How well do first-principles methods describe C14 NbMn2?

### Formation energy
| source | value | notes |
|---|---|---|
| SCAN | -0.048 eV/atom | calculated |
| LDA | -0.187 eV/atom | calculated |
| BLYP | -0.123 eV/atom | calculated |
| MACE-MPA-0 (machine-learned potential) | -0.218 eV/atom | calculated |
| HSE06 | 0.159 eV/atom | calculated |
| PBE | -0.146 eV/atom | calculated |
| vdW-DF-cx | -0.196 eV/atom | calculated |
| PBE0 | 0.131 eV/atom | calculated |
| PBEsol | -0.146 eV/atom | calculated |
| r2SCAN | -0.055 eV/atom | calculated |
| RPBE | -0.146 eV/atom | calculated |
| rVV10 | -0.196 eV/atom | calculated |
| vdW-DF2 | -0.162 eV/atom | calculated |
| B3LYP | 0.091 eV/atom | calculated |
| lab | -45.2 kJ/mol, or -0.156 eV per atom | formation enthalpy, at 298 K, by drop calorimetry |
| lab | -45.04 kJ/mol, or -0.1556 eV/atom | formation enthalpy, C14 Laves, MgZn2-type, 298 K, drop isoperibolic calorimetry in Ni bath |

### Lattice constant c
| source | value | notes |
|---|---|---|
| vdW-DF2 | 8.078 Å | calculated |
| optB88-vdW | 7.906 Å | calculated |
| PBE | 7.893 Å | calculated |
| r2SCAN | 8.046 Å | calculated |
| PBE+D3 | 7.838 Å | calculated |
| PBEsol | 7.792 Å | calculated |
| optB86b-vdW | 7.86 Å | calculated |
| vdW-DF-cx | 7.82 Å | calculated |
| revPBE | 7.972 Å | calculated |
| revPBE+D3 | 7.814 Å | calculated |
| RPBE | 7.992 Å | calculated |
| rev-vdW-DF2 | 7.858 Å | calculated |
| LDA | 7.735 Å | calculated |
| r2SCAN+rVV10 | 8.013 Å | calculated |
| lab | 7.97 Å | C14 |

### Lattice constant a
| source | value | notes |
|---|---|---|
| PBE+D3 | 4.769 Å | calculated |
| SCAN | 4.998 Å | calculated |
| optB86b-vdW | 4.777 Å | calculated |
| r2SCAN | 5.028 Å | calculated |
| rVV10 | 4.836 Å | calculated |
| vdW-DF2 | 4.905 Å | calculated |
| PBE | 4.808 Å | calculated |
| vdW-DF3-opt2 | 4.776 Å | calculated |
| rev-vdW-DF2 | 4.782 Å | calculated |
| r2SCAN+D4 | 5.012 Å | calculated |
| PBEsol | 4.753 Å | calculated |
| AM05 | 4.749 Å | calculated |
| LDA | 4.714 Å | calculated |
| BLYP | 4.873 Å | calculated |
| lab | 4.88 Å | C14 |
| lab | 4.87 Å | C14 |
| lab | 4.89 Å | C14, powder, second phase present, XRD Rietveld |
| lab | 4.89 Å | C14 Laves, MgZn2-type, 300 K, single crystal XRD |